Formula	Space group	System	Theory	Result	experiment
GaAlO3	R-3	neutral Ga vacancy, 40-atom cell	HSE	theoretical largest energy gap near the Fermi level 4.372 eV; theoretical gap between the highest occupied and lowest unoccupied levels 0.594 eV; net magnetic moment of the simulation cell (spin only) 3 μB; highest spin moment of any atom 0.608 μB	GaAlO3 (alloy, R-3c): band gap 6.45 eV (film, XPS energy-loss onset)
In2AlAs2Sb	P3m1	-	DFT-LDA	compression modulus 57 GPa	-
Rb2TeSe4	C2/m	Nb substituting for Te, 25% Nb	r²SCAN	net magnetic moment of the simulation cell (spin only) 1 μB; highest spin moment of any atom 0.747 μB	-
t-LaNbO4(001)	-	8.6 Å thick	GGA-PBEsol	specific surface energy 0.7 J/m^2	-